CuV2S4 (Fd-3m); DFT-LDA; longitudinal acoustic velocity (vL): 6.28 km s⁻¹; transverse speed of sound: 3.11 km s⁻¹; characteristic Debye temperature Θ: 417 K
mixed-valence perovskite CsAuI3; B3LYP; average volume per atom: 50.2 Å^3/atom [experiment: volume 41.49 Å³/atom (297 K, diffraction)]
TbB4 (P4/mbm); r2SCAN0; ΔEf: -0.68 eV per atom
Na2Ti6O13 (C2/m), on the r2SCAN structure; PBE0; computed lowest direct bandgap: 5.41 eV [experiment: band gap 3.5 eV (powder)]
TlGaTe2 (I4/mcm); BEEF-vdW; average volume per atom: 33.7 Å^3/atom [experiment: volume 30.48 Å³/atom (diffraction)]
antifluorite dipotassium selenide (Fm-3m, #225), on the r2SCAN+rVV10 structure; r2SCANh; computed energy gap: 3.11 eV
NaCl-type caesium hydride; r²SCAN; cell length a: 6.376 angstrom [experiment: a = 6.39 Å (rock salt)]
1T-TiS2 (P-3m1); HSE; ΔEf: -1.45 eV per atom [experiment: formation enthalpy -407.1 kJ/mol (A (low-temperature solid), 298 K)]
KPb2Cl5 (P21/c); revPBE+D3 (remark: it relaxed far from the starting structure; the highest of several in any direction); LO(Γ) frequency: 225 cm^-1
Fe4O5 (Cmcm); r2SCAN+rVV10; spin magnetic moment μS on the iron atom: 3.62 μB; spin magnetic moment μS on the oxygen atom: 0.18 μB
chalcopyrite copper aluminum selenide; vdW-DF3-opt2; average volume per atom: 21.8 Å^3/atom [experiment: volume 21.54 Å³/atom (diffraction)]
Cr3Si-type trimolybdenum silicide; B3LYP; cell length a: 4.913 angstrom [experiment: a = 4.89 Å (cubic)]
6H-perovskite Ba3ZnSb2O9, on the r2SCAN+rVV10 structure; r²SCAN; ion-clamped dielectric constant: 3.97
cubic germanium(II) telluride (Fm-3m, #225); r2SCAN0; computed lowest direct bandgap: 0.79 eV
body-centered cubic elemental sodium; SCAN; longitudinal acoustic velocity (vL): 3.23 km s⁻¹; transverse speed of sound: 1.58 km s⁻¹; characteristic Debye temperature Θ: 147 K [experiment: longitudinal speed of sound 3310 m/s (bcc), transverse speed of sound 1620 m/s, Debye temperature 157 K (single crystal, crystalline state)]
α-iron tetraphosphide, on the r2SCAN structure; G₀W₀@r2SCAN; computed lowest direct bandgap: 1.32 eV [experiment: band gap 0.32 eV (monoclinic, 300 K, thermal gap, twice the resistivity activation energy, resistivity vs temperature)]
NaAlGe (P4/nmm, #129); optB88-vdW; ΔEf: -0.26 eV per atom
Heusler Pd2HfGa; BLYP; magnetization M: 0.00 μB per atom
Be4Si2O7(OH)2 (Cmc2_1, #36); LAK; C33: 249 GPa; C44: 97.4 GPa; C66: 64.9 GPa
ThOTe (thorium oxide telluride) (P4/nmm, #129); vdW-DF-cx; computed lowest direct bandgap: 0.11 eV [experiment: optical gap 1.45 eV (at an unstated temperature, by optical absorption, on a single crystal)]
hexagonal phosphoric anhydride; HSEsol; average volume per atom: 17.4 Å^3/atom [experiment: volume 14.48 Å³/atom (diffraction)]
wurtzite BeO (P63mc); BEEF-vdW; cell length a: 2.724 angstrom; c lattice constant: 4.423 angstrom [experiment: a = 2.69 Å]
CsYZnSe3 (Cmcm, #63), on the r2SCAN+rVV10 structure; QSGW with the vertex; computed energy gap: 4.06 eV [experiment: band gap 2.41 eV (orthorhombic, single crystal, (010) face)]
chalcopyrite-type zinc germanium diphosphide; rVV10; isotropic shear modulus: 47.6 GPa; Young's modulus (isotropic average): 117 GPa; Poisson coefficient ν in the isotropic approximation: 0.231; C11: 117 GPa; C12: 49.9 GPa; C13: 51.2 GPa